{"formula": "rock-salt mercury sulfide", "sg": "Fm-3m, #225", "case": "at p = 2 GPa", "lab value": "HgS (F-43m) at ambient pressure: volume = 25.05 Å³/atom (diffraction)", "xc": "PBE", "V/N [A^3/atom]": 21.1}
{"formula": "antiperovskite Fe3GaN", "sg": "Pm-3m, #221", "xc": "r2SCAN", "V/N [A^3/atom]": 10.9}
{"formula": "Al5N2PAs2", "sg": "R3m", "case": "-1.6% uniaxial strain along [0001]", "xc": "PET-OMAD-S (machine-learned potential)", "V/N [A^3/atom]": 16.8}
{"formula": "WN (tungsten mononitride)", "sg": "P6_3mc, #186", "lab value": "WN (P-6m2): volume = 10.23 Å³/atom (diffraction)", "xc": "MACE-MPA-0 (machine-learned potential)", "V/N [A^3/atom]": 12.0}
{"formula": "α-quartz germanium dioxide", "case": "uniaxial [1-100] strain of +1.5%", "lab value": "unstrained GeO2 (P3221): volume = 13.53 Å³/atom (diffraction)", "xc": "WC", "V/N [A^3/atom]": 13.3}
{"formula": "Ag3Al4", "sg": "I4/mmm, #139", "xc": "r2SCAN", "V/N [A^3/atom]": 16.4}
{"formula": "ZrPtSi2", "sg": "Pmn2_1, #31", "case": "(001) plane strained biaxially by -1.5%", "xc": "LDA", "V/N [A^3/atom]": 15.0}
{"formula": "Nb5V2C3N4", "sg": "Imm2, #44", "case": "(001) plane strained biaxially by +1.2%", "xc": "PET-OMAD-S (machine-learned potential)", "V/N [A^3/atom]": 10.4}
{"formula": "fluorite-type nickel disilicide", "lab value": "volume = 13.17 Å³/atom (diffraction)", "xc": "PBE", "V/N [A^3/atom]": 13.5}
{"formula": "Cr2SO9", "sg": "Cmmm, #65", "xc": "SevenNet-0 (machine-learned potential)", "V/N [A^3/atom]": 11.9}
{"formula": "Ta3Co3C", "sg": "Fd-3m, #227", "xc": "PBE", "V/N [A^3/atom]": 12.9}
{"formula": "GeSn3O4", "sg": "Cm", "case": "at 2 GPa", "xc": "rev-vdW-DF2", "V/N [A^3/atom]": 16.1}
{"formula": "CsRbCl8", "sg": "Pc, #7", "xc": "MACE-MPA-0 (machine-learned potential)", "V/N [A^3/atom]": 35.1}
{"formula": "SnSi4C3Ge2", "sg": "R3m, #160", "xc": "rev-vdW-DF2", "V/N [A^3/atom]": 14.9}
{"formula": "CuPt-ordered Ga2PAs", "case": "(0001) plane strained biaxially by -1%", "xc": "PBEsol", "V/N [A^3/atom]": 21.0}
{"formula": "cubic SbK3", "lab value": "volume = 38.29 Å³/atom (diffraction)", "xc": "PBE+D4", "V/N [A^3/atom]": 38.4}
{"formula": "Fe5ZnO8", "sg": "F-43m", "xc": "PET-OMat-S (machine-learned potential)", "V/N [A^3/atom]": 11.3}
{"formula": "CsInCl2", "sg": "Cmcm, #63", "xc": "PET-OMAD-S (machine-learned potential)", "V/N [A^3/atom]": 33.9}
{"formula": "MnCoC2O6", "sg": "R-3, #148", "case": "(0001) plane strained biaxially by -1.5%", "xc": "PET-OMat-S (machine-learned potential)", "V/N [A^3/atom]": 10.1}
{"formula": "GeGa2Te4", "sg": "I-4m2", "xc": "r2SCAN", "V/N [A^3/atom]": 27.4}
{"formula": "Ta2Nb2AsP3", "sg": "C2", "xc": "PET-OMAD-S (machine-learned potential)", "V/N [A^3/atom]": 15.9}
{"formula": "Ge4SSe2Te", "sg": "Pmm2", "xc": "WC", "V/N [A^3/atom]": 23.3}
{"formula": "GaAlO3", "sg": "R3c, #161", "case": "(0001) plane strained biaxially by -3%", "xc": "PET-OMat-S (machine-learned potential)", "V/N [A^3/atom]": 9.0}
{"formula": "Ta3Ge4Si2", "sg": "C222, #21", "xc": "PBEsol", "V/N [A^3/atom]": 15.3}
{"formula": "In2Al3As5", "sg": "R3m, #160", "xc": "GFN1-xTB (tight binding)", "V/N [A^3/atom]": 23.6}
{"formula": "hexagonal Na3Sb", "sg": "P63/mmc", "case": "at 1 GPa", "lab value": "Na3Sb (P63/mmc) at ambient pressure: volume = 29.48 Å³/atom (diffraction)", "xc": "CHGNet 0.3.0 (machine-learned potential)", "V/N [A^3/atom]": 28.5}
{"formula": "B1 zinc oxide", "case": "(001) plane strained biaxially by -1%", "lab value": "unstrained ZnO (P63mc): volume = 11.90 Å³/atom (293 K, diffraction)", "xc": "rigid-ion Morse (force field)", "V/N [A^3/atom]": 8.9}
{"formula": "CoNi2Si6", "sg": "I4/mmm, #139", "case": "(110) plane strained biaxially by +1%", "xc": "PBE", "V/N [A^3/atom]": 13.2}
{"formula": "TaNbSb2", "sg": "C2, #5", "xc": "PBEsol", "V/N [A^3/atom]": 20.9}
{"formula": "BaSrPb2O6", "sg": "Fm-3m, #225", "xc": "WC", "V/N [A^3/atom]": 15.9}
{"formula": "NaBiS2 (sodium bismuth sulfide)", "sg": "R-3m, #166", "case": "uniaxial [11-20] strain of +1%", "xc": "PBEsol", "V/N [A^3/atom]": 23.6}
{"formula": "vacancy-ordered double perovskite Cs2PtCl6", "sg": "Fm-3m", "lab value": "volume = 29.35 Å³/atom (diffraction)", "xc": "CHGNet 0.3.0 (machine-learned potential)", "V/N [A^3/atom]": 31.7}